{"compound": "trigonal W7Mg3N12", "space_group": "P-31m", "method": "a learned potential, on a structure that the potential relaxed and DFT didn't", "volume by a learned potential, on a structure that it relaxed and DFT didn't [Å³ per atom]": 10.07, "formation energy by a learned potential, on a structure that it relaxed and DFT didn't [eV per atom]": -0.698, "energy above rivals by a learned potential, on a structure that it relaxed and DFT didn't [meV per atom]": -1}
{"compound": "hexagonal Mo3TiZrSc", "space_group": "P-6m2", "method": "a learned potential, on a structure that the potential relaxed and DFT didn't", "volume by a learned potential, on a structure that it relaxed and DFT didn't [Å³ per atom]": 18.16, "formation energy by a learned potential, on a structure that it relaxed and DFT didn't [eV per atom]": -0.009, "energy above rivals by a learned potential, on a structure that it relaxed and DFT didn't [meV per atom]": 85}
{"compound": "rhombohedral Al3ScO6", "space_group": "R-3c", "method": "a learned potential, on a structure that the potential relaxed and DFT didn't", "volume by a learned potential, on a structure that it relaxed and DFT didn't [Å³ per atom]": 9.22, "formation energy by a learned potential, on a structure that it relaxed and DFT didn't [eV per atom]": -3.525, "energy above rivals by a learned potential, on a structure that it relaxed and DFT didn't [meV per atom]": 88}
{"compound": "orthorhombic Al4Rh2LaSi", "space_group": "Immm", "method": "a learned potential, on a structure that the potential relaxed and DFT didn't", "volume by a learned potential, on a structure that it relaxed and DFT didn't [Å³ per atom]": 17.72, "formation energy by a learned potential, on a structure that it relaxed and DFT didn't [eV per atom]": -0.777, "energy above rivals by a learned potential, on a structure that it relaxed and DFT didn't [meV per atom]": 102}
{"compound": "LaCo2Al", "space_group": "Cmcm", "method": "a learned potential, on a structure that the potential relaxed and DFT didn't", "volume by a learned potential, on a structure that it relaxed and DFT didn't [Å³ per atom]": 18.02, "formation energy by a learned potential, on a structure that it relaxed and DFT didn't [eV per atom]": -0.106, "energy above rivals by a learned potential, on a structure that it relaxed and DFT didn't [meV per atom]": 218}
{"compound": "AlB3C3", "space_group": "Pnma", "method": "a learned potential, on a structure that the potential relaxed and DFT didn't", "volume by a learned potential, on a structure that it relaxed and DFT didn't [Å³ per atom]": 9.71, "formation energy by a learned potential, on a structure that it relaxed and DFT didn't [eV per atom]": -0.031, "energy above rivals by a learned potential, on a structure that it relaxed and DFT didn't [meV per atom]": 118}
{"compound": "monoclinic GaAg2I5", "space_group": "C2", "method": "a learned potential, on a structure that the potential relaxed and DFT didn't", "volume by a learned potential, on a structure that it relaxed and DFT didn't [Å³ per atom]": 35.60, "formation energy by a learned potential, on a structure that it relaxed and DFT didn't [eV per atom]": -0.435, "energy above rivals by a learned potential, on a structure that it relaxed and DFT didn't [meV per atom]": 35}
{"compound": "orthorhombic MnNaTe2", "space_group": "Pnnm", "method": "a learned potential, on a structure that the potential relaxed and DFT didn't", "volume by a learned potential, on a structure that it relaxed and DFT didn't [Å³ per atom]": 27.83, "formation energy by a learned potential, on a structure that it relaxed and DFT didn't [eV per atom]": -0.662, "energy above rivals by a learned potential, on a structure that it relaxed and DFT didn't [meV per atom]": 65}
{"compound": "cubic In3Li3Sb4", "space_group": "P-43m", "method": "a learned potential, on a structure that the potential relaxed and DFT didn't", "volume by a learned potential, on a structure that it relaxed and DFT didn't [Å³ per atom]": 27.19, "formation energy by a learned potential, on a structure that it relaxed and DFT didn't [eV per atom]": -0.250, "energy above rivals by a learned potential, on a structure that it relaxed and DFT didn't [meV per atom]": 161}
{"compound": "tetragonal Be8Ni4Mg", "space_group": "I4/mmm", "method": "a learned potential, on a structure that the potential relaxed and DFT didn't", "volume by a learned potential, on a structure that it relaxed and DFT didn't [Å³ per atom]": 9.58, "formation energy by a learned potential, on a structure that it relaxed and DFT didn't [eV per atom]": -0.212, "energy above rivals by a learned potential, on a structure that it relaxed and DFT didn't [meV per atom]": 108}
{"compound": "rhombohedral AlGa4Mn3Lu4", "space_group": "R3m", "method": "a learned potential, on a structure that the potential relaxed and DFT didn't", "volume by a learned potential, on a structure that it relaxed and DFT didn't [Å³ per atom]": 18.36, "formation energy by a learned potential, on a structure that it relaxed and DFT didn't [eV per atom]": -0.380, "energy above rivals by a learned potential, on a structure that it relaxed and DFT didn't [meV per atom]": 108}
{"compound": "monoclinic NbLa3S5", "space_group": "C2", "method": "a learned potential, on a structure that the potential relaxed and DFT didn't", "volume by a learned potential, on a structure that it relaxed and DFT didn't [Å³ per atom]": 24.12, "formation energy by a learned potential, on a structure that it relaxed and DFT didn't [eV per atom]": -2.068, "energy above rivals by a learned potential, on a structure that it relaxed and DFT didn't [meV per atom]": 168}
{"compound": "monoclinic WScC", "space_group": "C2/m", "method": "a learned potential, on a structure that the potential relaxed and DFT didn't", "volume by a learned potential, on a structure that it relaxed and DFT didn't [Å³ per atom]": 14.13, "formation energy by a learned potential, on a structure that it relaxed and DFT didn't [eV per atom]": -0.286, "energy above rivals by a learned potential, on a structure that it relaxed and DFT didn't [meV per atom]": 174}
{"compound": "rhombohedral Co4Fe4Na2Ge3Sb21", "space_group": "R3", "method": "a learned potential, on a structure that the potential relaxed and DFT didn't", "volume by a learned potential, on a structure that it relaxed and DFT didn't [Å³ per atom]": 21.58, "formation energy by a learned potential, on a structure that it relaxed and DFT didn't [eV per atom]": -0.124, "energy above rivals by a learned potential, on a structure that it relaxed and DFT didn't [meV per atom]": 54}
{"compound": "orthorhombic BiAgMg", "space_group": "Pnma", "method": "a learned potential, on a structure that the potential relaxed and DFT didn't", "volume by a learned potential, on a structure that it relaxed and DFT didn't [Å³ per atom]": 23.21, "formation energy by a learned potential, on a structure that it relaxed and DFT didn't [eV per atom]": -0.120, "energy above rivals by a learned potential, on a structure that it relaxed and DFT didn't [meV per atom]": 57}
{"compound": "tetragonal Ir3Ni4Ta2Se", "space_group": "I4/mmm", "method": "a learned potential, on a structure that the potential relaxed and DFT didn't", "volume by a learned potential, on a structure that it relaxed and DFT didn't [Å³ per atom]": 14.48, "formation energy by a learned potential, on a structure that it relaxed and DFT didn't [eV per atom]": -0.464, "energy above rivals by a learned potential, on a structure that it relaxed and DFT didn't [meV per atom]": 47}
{"compound": "monoclinic ZnY8Ba3O16", "space_group": "Pm", "method": "a learned potential, on a structure that the potential relaxed and DFT didn't", "volume by a learned potential, on a structure that it relaxed and DFT didn't [Å³ per atom]": 15.10, "formation energy by a learned potential, on a structure that it relaxed and DFT didn't [eV per atom]": -3.591, "energy above rivals by a learned potential, on a structure that it relaxed and DFT didn't [meV per atom]": 35}
{"compound": "Zr3MnRuAlO", "space_group": "F-43m", "method": "a learned potential, on a structure that the potential relaxed and DFT didn't", "volume by a learned potential, on a structure that it relaxed and DFT didn't [Å³ per atom]": 15.37, "formation energy by a learned potential, on a structure that it relaxed and DFT didn't [eV per atom]": -1.194, "energy above rivals by a learned potential, on a structure that it relaxed and DFT didn't [meV per atom]": 13}
{"compound": "rhombohedral AlLiB4C4", "space_group": "R3m", "method": "a learned potential, on a structure that the potential relaxed and DFT didn't", "volume by a learned potential, on a structure that it relaxed and DFT didn't [Å³ per atom]": 9.43, "formation energy by a learned potential, on a structure that it relaxed and DFT didn't [eV per atom]": -0.181, "energy above rivals by a learned potential, on a structure that it relaxed and DFT didn't [meV per atom]": 64}
{"compound": "hexagonal Ni2VAs", "space_group": "P63/mmc", "method": "a learned potential, on a structure that the potential relaxed and DFT didn't", "volume by a learned potential, on a structure that it relaxed and DFT didn't [Å³ per atom]": 12.50, "formation energy by a learned potential, on a structure that it relaxed and DFT didn't [eV per atom]": -0.240, "energy above rivals by a learned potential, on a structure that it relaxed and DFT didn't [meV per atom]": 166}
{"compound": "monoclinic NbCr3Li2O8", "space_group": "Cc", "method": "a learned potential, on a structure that the potential relaxed and DFT didn't", "volume by a learned potential, on a structure that it relaxed and DFT didn't [Å³ per atom]": 10.04, "formation energy by a learned potential, on a structure that it relaxed and DFT didn't [eV per atom]": -2.463, "energy above rivals by a learned potential, on a structure that it relaxed and DFT didn't [meV per atom]": 49}
{"compound": "YIrPdZn", "space_group": "P63mc", "method": "a learned potential, on a structure that the potential relaxed and DFT didn't", "volume by a learned potential, on a structure that it relaxed and DFT didn't [Å³ per atom]": 17.96, "formation energy by a learned potential, on a structure that it relaxed and DFT didn't [eV per atom]": -0.640, "energy above rivals by a learned potential, on a structure that it relaxed and DFT didn't [meV per atom]": 142}
{"compound": "tetragonal Ru5Si6", "space_group": "I-42d", "method": "a learned potential, on a structure that the potential relaxed and DFT didn't", "volume by a learned potential, on a structure that it relaxed and DFT didn't [Å³ per atom]": 14.38, "formation energy by a learned potential, on a structure that it relaxed and DFT didn't [eV per atom]": -0.314, "energy above rivals by a learned potential, on a structure that it relaxed and DFT didn't [meV per atom]": 328}
{"compound": "hexagonal InPtMg", "space_group": "P63/mmc", "method": "a learned potential, on a structure that the potential relaxed and DFT didn't", "volume by a learned potential, on a structure that it relaxed and DFT didn't [Å³ per atom]": 18.00, "formation energy by a learned potential, on a structure that it relaxed and DFT didn't [eV per atom]": -0.559, "energy above rivals by a learned potential, on a structure that it relaxed and DFT didn't [meV per atom]": 61}
{"compound": "BiF3", "space_group": "Imm2", "observed": "BiF3 (Fm-3m): volume 12.10 Å³/atom (295 K, diffraction); BiF3 (phase not stated): formation enthalpy -910.8 kJ/mol, or -2.36 eV/atom (298 K)", "method": "a learned potential, on a structure that the potential relaxed and DFT didn't", "volume by a learned potential, on a structure that it relaxed and DFT didn't [Å³ per atom]": 14.40, "formation energy by a learned potential, on a structure that it relaxed and DFT didn't [eV per atom]": -2.335, "energy above rivals by a learned potential, on a structure that it relaxed and DFT didn't [meV per atom]": 39}
{"compound": "monoclinic CuNa4O3", "space_group": "Cm", "method": "a learned potential, on a structure that the potential relaxed and DFT didn't", "volume by a learned potential, on a structure that it relaxed and DFT didn't [Å³ per atom]": 13.23}
{"compound": "triclinic Ti2AlAgO6", "space_group": "P-1", "method": "a learned potential, on a structure that the potential relaxed and DFT didn't", "volume by a learned potential, on a structure that it relaxed and DFT didn't [Å³ per atom]": 11.97, "formation energy by a learned potential, on a structure that it relaxed and DFT didn't [eV per atom]": -2.813, "energy above rivals by a learned potential, on a structure that it relaxed and DFT didn't [meV per atom]": 50}
{"compound": "Ca2C2S", "space_group": "R-3m", "method": "a learned potential, on a structure that the potential relaxed and DFT didn't", "volume by a learned potential, on a structure that it relaxed and DFT didn't [Å³ per atom]": 19.25, "formation energy by a learned potential, on a structure that it relaxed and DFT didn't [eV per atom]": -1.059, "energy above rivals by a learned potential, on a structure that it relaxed and DFT didn't [meV per atom]": 49}
{"compound": "orthorhombic Co2TaB", "space_group": "Cmcm", "method": "a learned potential, on a structure that the potential relaxed and DFT didn't", "volume by a learned potential, on a structure that it relaxed and DFT didn't [Å³ per atom]": 10.62, "formation energy by a learned potential, on a structure that it relaxed and DFT didn't [eV per atom]": -0.464, "energy above rivals by a learned potential, on a structure that it relaxed and DFT didn't [meV per atom]": -4}
{"compound": "AuSbO3", "space_group": "P-1", "method": "a learned potential, on a structure that the potential relaxed and DFT didn't", "volume by a learned potential, on a structure that it relaxed and DFT didn't [Å³ per atom]": 12.56, "formation energy by a learned potential, on a structure that it relaxed and DFT didn't [eV per atom]": -0.903, "energy above rivals by a learned potential, on a structure that it relaxed and DFT didn't [meV per atom]": 166}
{"compound": "orthorhombic CdPt2Ca", "space_group": "Cmcm", "method": "a learned potential, on a structure that the potential relaxed and DFT didn't", "volume by a learned potential, on a structure that it relaxed and DFT didn't [Å³ per atom]": 20.00, "formation energy by a learned potential, on a structure that it relaxed and DFT didn't [eV per atom]": -0.492, "energy above rivals by a learned potential, on a structure that it relaxed and DFT didn't [meV per atom]": 199}
{"compound": "triclinic BeFe4B7", "space_group": "P1", "method": "a learned potential, on a structure that the potential relaxed and DFT didn't", "volume by a learned potential, on a structure that it relaxed and DFT didn't [Å³ per atom]": 7.31, "formation energy by a learned potential, on a structure that it relaxed and DFT didn't [eV per atom]": -0.144, "energy above rivals by a learned potential, on a structure that it relaxed and DFT didn't [meV per atom]": 95}